crystal, space group, system, lab value, method, result
SiO2, P6322, -, -, DFT (PBEsol), median ħω of optical transitions 12.86 eV
A15 Cr₃Si, -, -, -, PBEsol+DMFT, maximum dynamically screened moment of a d shell in the paramagnetic state 0.135 Bohr magnetons; maximum instantaneous local moment of a d shell 1.917 Bohr magnetons; quasiparticle mass enhancement 1/Z 1.243
BaMnSb₂, P4/nmm, with the lattice vectors of SrMnSb₂, "BaMnSb2 (I4/mmm): ordered moment 3.95 μB (for Mn, at 4 K, by neutron diffraction, on a single crystal)", LAK, max. atomic spin moment m_s 4.103 Bohr magnetons
C6Br4O6Ru2, C2/m, -, -, r2SCAN+D3(BJ)-ATM, calculated band gap 2.6 eV
Ca₃Cd₄In₂, C2/m, with the lattice vectors of Ca₃Ag₄In₂, -, r2SCAN meta-GGA, average distance from each atom to its closest neighbor 2.927 Å; mean radius of the first coordination shell around the cadmium site 3.065 Å
IrPt₅, C2/m, -, -, OFR2, calculated band gap 0.0 eV
Ni7PdIn4, P-6m2, -, -, MACE-MPA-0 (machine-learned potential), volume 15 Å3/atom
ZrSn₂S₆, R3̄, -, -, rVV10, calculated minimum vertical band gap 0.600 eV